[PBE+D4] Se (P3₂21, #154), pressure: 4 GPa: cell volume per atom = 22 Å^3/atom; vs observed: Se (P21/c) at ambient pressure: volume 28.47 Å³/atom (173 K, diffraction)